DFT results

formula	space group	case	functional	remark	result	experimental value
stishovite (silica)	P4_2/mnm	-	HSE06@PBE	-	computed bandgap 7.54 eV	optical gap = 8.75 eV (single crystal, 290 K, optical absorption threshold)
Li4I3Br	Pm-3m	-	DFT-LDA	doubtful: the cell and its end members may not have kept one structure	mixing enthalpy with respect to Fm-3m LiBr and Fm-3m LiI 19.84 meV per atom	-
fluorite-type lanthanum dihydride	-	+1% (001) biaxial strain	DFT (PBE)	-	electronic density of states near the Fermi level (within about 0.2 eV) 0.315 states/eV per atom; ⟨vF⟩ 5.164 10⁵ m/s; strain energy 0.771 meV per atom; avg. in-plane stress (+ = tension) 0.821 GPa	-
NaAlSi	P4/nmm	at 4 GPa	DFT (PBEsol)	-	lattice parameter a 4.014 angstrom; cell parameter along the c axis 7.047 angstrom; mass per unit volume 2.284 g cm⁻³; nearest-neighbor distance averaged over all atoms 2.666 angstrom; shortest bond length from Al to its first coordination sphere 2.524 angstrom; maximum first-shell Al–neighbour separation r_max 2.524 angstrom	NaAlSi (P4/nmm) at ambient pressure: a = 4.119, c = 7.362 Å (polycrystal)
Sn2GeSi	P-4m2	uniaxially strained by +3% along [001]	r2SCAN meta-GGA	-	strain energy 5.667 meV per atom; longitudinal stress in uniaxial tension (+) or compression (−) 2.294 GPa	-
Nb3Sb	Pm-3n	-	DFT (PBE)	doubtful	electronic density of states near the Fermi level (within about 0.2 eV) 0.486 states/eV per atom	-
rock-salt rubidium hydride	-	-	DFT (PBEsol)	-	lattice parameter a 5.927 angstrom; mass per unit volume 2.759 g cm⁻³; nearest-neighbor distance averaged over all atoms 2.964 angstrom; mean separation ⟨d⟩ between rubidium and its 6 closest neighbors 2.964 angstrom	a = 6.04 Å (NaCl type (B1)), density = 2.59 g/cm³ (rock-salt)
zinc-blende AlP	F-43m	+1.6% biaxial strain in the (110) plane	GW (G0W0@LDA)	-	computed bandgap 2.26 eV	unstrained AlP (F-43m): band gap = 2.45 eV (300 K, indirect)
LaMg2	Fd-3m	same cell size and shape as LaAl2	DFT (PBEsol)	-	electronic density of states near the Fermi level (within about 0.2 eV) 0.662 states/eV per atom; ħω_p (directional average) 4.212 eV; bulk resistivity × MFP, directional mean 13.46 10⁻¹⁶ Ω m²	-
zinc-blende gallium phosphide	F-43m	-	PET-OMAD-S+D3(BJ) (machine-learned potential)	-	average volume per atom 19.5 A^3/atom	volume = 20.24 Å³/atom (diffraction)
rutile GeO2	P42/mnm	+0.5% biaxial strain in the (001) plane	PET-OMAD-S (machine-learned potential)	-	average volume per atom 9.5 A^3/atom	unstrained GeO2 (P42/mnm): volume = 9.26 Å³/atom (diffraction)
tetragonal hafnium dihydride	-	+1.6% biaxial strain parallel to (001), zero out-of-plane strain	r2SCAN meta-GGA	-	phonon-limited basal-plane resistivity at 300 K 13.13 μΩ·cm; 300 K lattice-scattering resistivity along c 13.63 μΩ·cm; dimensionless electron–phonon coupling λel-ph 0.221; electronic mean free path ℓ at 300 K 15.96 nm	-
rock-salt lead selenide	-	-	DFT (PBE)	-	computed min. direct gap 0.432 eV	smallest direct gap = 0.29 eV (rocksalt, 300 K, direct)
VPd2	Immm	-	DFT-LDA	-	average volume per atom 13.5 A^3/atom	volume = 14.18 Å³/atom (diffraction)
WVN2	P-6m2	-	DFT (PBEsol)	-	computed bandgap 0.00 eV	-
sellaite (magnesium fluoride)	-	-	HSE06@PBE	-	computed bandgap 9.34 eV	band gap = 12.0 eV
fluorite-type niobium dihydride	Fm-3m	-	DFT (PBEsol)	-	dimensionless electron–phonon coupling λel-ph 0.396; electronic mean free path ℓ at 300 K 7.556 nm	-
beta-tin Si	I41/amd	-	DFT (PBEsol)	-	bulk modulus B0 116 GPa	Si (Fd-3m): bulk modulus = 97.8 GPa
KTO	Pm-3m	+2% (001) biaxial strain	LAK	-	average volume per atom 13.3 A^3/atom	unstrained KTaO3 (Pm-3m): volume = 12.69 Å³/atom (298 K, diffraction)
RuCu2Al	P-3m1	-	DFT (PBEsol)	-	lowest Γ-point phonon frequency excluding acoustic modes (imaginary reported as negative) 97.24 1/cm; phonon-limited basal-plane resistivity at 300 K 18.79 μΩ·cm; 300 K lattice-scattering resistivity along c 26.03 μΩ·cm; dimensionless electron–phonon coupling λel-ph 0.539; electronic mean free path ℓ at 300 K 4.599 nm	-
Al4PN3	P-43m	-	PET-OMAD-S (machine-learned potential)	-	Hill shear modulus 72.81 GPa; Hill Young's modulus EH 189.3 GPa; maximum zone-centre phonon frequency ω_max of the modelled cell 567.0 1/cm; mixing enthalpy with respect to F-43m AlP and F-43m AlN 262.8 meV per atom; ν (Hill average) 0.300; Vickers hardness predicted by an empirical model 10.99 GPa	-
cubic Laves phase LaAl2	Fd-3m	-	optB88-vdW	-	electronic density of states near the Fermi level (within about 0.2 eV) 0.651 states/eV per atom	-
SrCAs2	R-3m	-	DFT (PBEsol)	-	ΔHf 0.27 eV/atom	-
half-Heusler LiZnAs	F-43m	-	r2SCAN+rVV10	-	directionally averaged hole effective mass (harmonic mean) 0.166 mₑ	-
AlIn2P2As	I-4m2	-	DFT (PBEsol)	-	average volume per atom 24.4 A^3/atom	-
Cu3Au-type NaPb3	-	-	DFT-LDA	doubtful	⟨vF⟩ 5.967 10⁵ m/s	-
RuO2	P42/mnm	+0.5% uniaxial strain along [110]	DFT (PBEsol)	-	average volume per atom 10.3 A^3/atom	unstrained RuO2 (P42/mnm): volume = 10.45 Å³/atom (diffraction)
antifluorite Mg2Ge	Fm-3m	-	PET-OMAD-S (machine-learned potential)	-	vL (polycrystal) 5.525 km s⁻¹; transverse wave speed cT in a polycrystalline solid 3.357 km s⁻¹; θD from elastic constants 397.6 K	Debye temperature = 488 K
CsCl-type YIn	-	-	PET-OMAD-S (machine-learned potential)	without LO-TO splitting	ω_max(Γ) 134 1/cm	-
tetragonal SiS2	I-42d	-1.5% biaxial strain in the (001) plane	r2SCAN meta-GGA	-	computed bandgap 3.45 eV	-
ω-titanium	-	under 12 GPa	GFN1-xTB (tight binding)	-	average volume per atom 17.0 A^3/atom	Ti (P63/mmc) at ambient pressure: volume = 17.66 Å³/atom (diffraction)
Sn3STe2	P-3m1	-	PET-OMAD-S (machine-learned potential)	-	elastic stiffness c44 44.64 GPa; ν (Hill average) 0.296; vL (polycrystal) 3.560 km s⁻¹; transverse wave speed cT in a polycrystalline solid 1.917 km s⁻¹; θD from elastic constants 209.0 K	-